rhombohedral KOCN in R3m, rhombohedral / B3LYP / average volume per atom 20.6 Å³ per atom
Cs2OsO5 in Pnma / PBEsol / average volume per atom 17.9 Å³ per atom
Na7(HPO4)2(PO4) in Pmn21 / r2SCAN / average volume per atom 13.1 Å³ per atom
rhombohedral TlSbTe2 in R-3m, rhombohedral / HSE06+D3 / average volume per atom 31.5 Å³ per atom; vs experiment: volume 32.93 Å³/atom (diffraction)
Cu4SiS4 in Pa-3 / r2SCAN / average volume per atom 17.2 Å³ per atom
cubic scandium iridium carbide (ScIrC) in P2_13, cubic / r2SCAN / average volume per atom 13.6 Å³ per atom
rhombohedral intermetallic Li3Ni4BeAl6 in R-3m, rhombohedral / r2SCAN / average volume per atom 11.9 Å³ per atom
trigonal intermetallic LiPd2Ga3 in P-3m1, trigonal / r2SCAN / average volume per atom 14.4 Å³ per atom
orthorhombic Li2SiO3 in Cmc2_1, orthorhombic / r2SCAN / average volume per atom 9.8 Å³ per atom; vs experiment: volume 9.83 Å³/atom (298 K, diffraction)
monoclinic intermetallic PtCuBe2 in P2_1, monoclinic / r2SCAN / average volume per atom 10.9 Å³ per atom
hexagonal intermetallic Ba3Cu in P-6m2, hexagonal / r2SCAN / average volume per atom 51.4 Å³ per atom
rhombohedral SrC6H in R3m, rhombohedral / r2SCAN+rVV10 / average volume per atom 10.6 Å³ per atom
trigonal ScAlCO in P3m1, trigonal / r2SCAN / average volume per atom 11.6 Å³ per atom; vs experiment: ScAlCO (R-3m): volume 11.55 Å³/atom (293 K, diffraction)
orthorhombic WO2Br in Imm2, orthorhombic / r2SCAN / average volume per atom 19.3 Å³ per atom
MgZn5O6 in P31m / r2SCAN / average volume per atom 11.8 Å³ per atom
beta-SbO2 in C2/c / HSE06+D3 / average volume per atom 12.4 Å³ per atom; vs experiment: volume 12.66 Å³/atom (diffraction)